We ran HSE06 hybrid DFT on SC16 aluminum arsenide and found that its theoretical lowest direct bandgap is 0.995 eV. Experiment gives AlAs (F-43m) a smallest direct gap of 3.0 eV (approximate). We ran PBE+D3(BJ) on Ge3N4 (P31c) and found that its theoretical lowest direct bandgap is 2.346 eV. When Au₂H₂PCl (Pm, monoclinic) is calculated with MACE-MPA-0 (machine-learned potential) (remark: doubtful: it includes the strain energy of another functional's geometry), the ΔH_f is -0.01 eV atom⁻¹. We ran DFT (PBEsol) on Ir7Ni (C2/m) (+2.4% biaxial strain in the (100) plane, other dimensions held) and found that its theoretical band gap is 0.00 eV. When HfZrBr8 (P2) is calculated with PET-MAD-S 1.6+D3(BJ) (machine-learned potential), the lowest Γ-point phonon frequency excluding acoustic modes (imaginary reported as negative) is 34.52 cm⁻¹. When smithsonite (zinc carbonate) (+1.6% equibiaxial strain in (0001), other strain components zero) is calculated with DFT (PBEsol), the electron band mass is 0.64 m_e. We ran r2SCAN meta-GGA on InSc₂N₃ (C2/m, monoclinic) (C2/m atomic arrangement with 50% mixed pairs) and found that its ΔH_f is -1.43 eV atom⁻¹. We ran EAM (force field) on face-centered cubic ruthenium and found that its volume per atom is 14.3 A^3/atom. Measurements on Ru (P63/mmc) find a volume of 13.55 Å³/atom (diffraction). When an atomically thin sheet of InBCO is calculated with r2SCAN meta-GGA (remark: doubtful), the E_vac − E_CBM is 6.38 eV. When NiPdCoRu (Pmmm, orthorhombic) (at the lattice parameters of FeCoPdNi) is calculated with PW91, the near-Fermi-level density of states (DOS, window half-width ≈ 0.2 eV) is 1.574 states/eV per atom, the mean Fermi speed is 2.565 10⁵ m/s, the electron spin polarization in an energy window around E_F is -13.06 % and the max. atomic spin moment m_s is 1.586 μ_B. When ordered Ta₀.₅Nb₀.₅AsO₅ (Pm, monoclinic) is calculated with DFT (PBEsol), the volume per atom is 11.5 A^3/atom. When GaAlP2 (P3m1) (+1.6% uniaxial strain along [0001]) is calculated with PET-MAD-S 1.6 (machine-learned potential) (remark: without LO-TO splitting), the maximum zone-center phonon frequency (no LO-TO splitting) is 430 cm⁻¹. When ScGa3O6 (Cm) is calculated with PW91, the volume per atom is 11.6 A^3/atom. When an atomically thin sheet of ZrHf₂Se₆ is calculated with PET-OMAD-S (machine-learned potential), the ΔH_f is -1.31 eV atom⁻¹. We ran DFT-LDA on YGaN2 (P3m1) and found that its lowest Γ-point phonon frequency excluding acoustic modes (imaginary reported as negative) is 120.8 cm⁻¹. We ran optB88-vdW on ordered W₀.₅Mo₀.₅Te₀.₅Se₁.₅ (P1, triclinic) (uniaxial ε_[001] = +2%, ε_⊥ = 0) and found that its harmonic average of the effective mass of holes over crystal directions is 1.007 m_e. We ran PET-OMAD-S+D3(BJ) (machine-learned potential) on ordered In₀.₅Ga₀.₅S₀.₂₅Se₀.₇₅ (R3m, rhombohedral) (biaxially strained by +1.6% in the (0001) plane) and found that its elastic strain energy is 3.819 meV per atom and its avg. in-plane stress (+ = tension) is 1.493 GPa. We ran r2SCAN meta-GGA on W₂SiC (P4/mmm, tetragonal) and found that its Debye temperature Θ_D from the average sound velocity is 371.3 K. When WNb₆C₂N₅ (P3m1, trigonal) is calculated with MACE-MPA-0 (machine-learned potential) (remark: without LO-TO splitting), the maximum zone-center phonon frequency (no LO-TO splitting) is 549 cm⁻¹. We ran r2SCAN meta-GGA on Cu₂SrO₃ (Cmmm, orthorhombic) (biaxially strained by -3.6% in the (010) plane) and found that its a is 3.790 Å, its length of lattice vector b is 11.79 Å, its length of lattice vector c is 3.388 Å, its density is 5.762 g/cm³, its average distance from each atom to its closest neighbor is 2.012 Å and its smallest first-neighbour distance of strontium is 2.542 Å. When Cu2SrO3 (Cmmm) is measured, a = 3.93 Å (290 K, powder X-ray diffraction, on the paper's own axes). When Ga4PAsSb2 (Pm) is calculated with DFT (PBE), the volume per atom is 26.0 A^3/atom. When zinc-blende Si₀.₅Ge₀.₅ (F-43m, cubic) (under 4 GPa) is calculated with DFT (PBEsol), the theoretical lowest direct bandgap is 2.085 eV. We ran DFT (PBEsol) on Sn₃Ge₄Si₅ (P3m1, trigonal) (biaxially strained by -0.5% in the (0001) plane) and found that its a is 4.055 Å, its length of lattice vector c is 20.29 Å, its density is 4.524 g/cm³, its average distance from each atom to its closest neighbor is 2.456 Å, its smallest first-neighbour distance of silicon is 2.370 Å and its longest center-to-vertex distance in the Si coordination polyhedron is 2.530 Å. When Pb₂ScKS₆ (Amm2, orthorhombic) is calculated with r2SCAN meta-GGA, the volume per atom is 31.3 A^3/atom. When mercuric chloride (HgCl₂) (R-3m, rhombohedral) is calculated with GW (G0W0@PBEsol), the theoretical band gap is 3.30 eV. Measurements on HgCl2 (Pnma) find an optical gap of 4.45 eV (300 K, optical absorption edge). When RbFeGeO4 (Pnma) is calculated with PBE+U, the a is 8.993 Å, the length of lattice vector b is 5.830 Å and the length of lattice vector c is 9.926 Å. We ran PET-OMAD-S (machine-learned potential) on 6H-silicon carbide (+1.6% equibiaxial strain in (0001), other strain components zero) and found that its elastic strain energy is 9.267 meV per atom and its avg. in-plane stress (+ = tension) is 8.680 GPa. We ran rVV10 on PbSiCTe (R3m, rhombohedral) and found that its lowest Γ-point phonon frequency excluding acoustic modes (imaginary reported as negative) is 52.84 cm⁻¹. We ran DFT (PBE) on WP (P-6m2) and found that its Fermi-level density of states is 0.370 states/eV per atom and its mean Fermi speed is 6.984 10⁵ m/s. When Nb4AsP3 (C2) is calculated with DFT (PBE), the smallest first-neighbour distance of niobium is 2.532 Å and the longest center-to-vertex distance in the Nb coordination polyhedron is 2.597 Å. When diopside (CaMgSi2O6) (C2/c) (+2% biaxial strain in the (001) plane) is calculated with r2SCAN meta-GGA, the volume per atom is 11.3 A^3/atom. Measurements on unstrained CaMgSi2O6 (C2/c) find a volume of 10.96 Å³/atom (297 K, diffraction). When Hf₃W₄Si₅ (Cm, monoclinic) (biaxially strained by +1.5% in the (001) plane) is calculated with DFT (PBE), the volume per atom is 17.1 A^3/atom.